| Formula | Symmetry | Case | Functional | Average volume per atom [Å³ per atom] | expt. |
|---|---|---|---|---|---|
| ordered Ge0.25Si0.75 | P-4m2 | - | r2SCAN | 20.7 | - |
| CaB6 | Pm-3m | -2.25% uniaxial strain along [001] | MACE-MPA-0+D3(BJ) (machine-learned potential) | 9.7 | unstrained CaB6 (Pm-3m): volume = 10.21 Å³/atom (diffraction) |
| copper(I) sulfide | Pn-3m | - | WC | 19.6 | Cu2S (P43212): volume = 15.02 Å³/atom (diffraction) |
| TaW3Mo2N6 | P3m1 | ε_biax = -1.6% in the (0001) plane | PET-OMat-S (machine-learned potential) | 10.2 | - |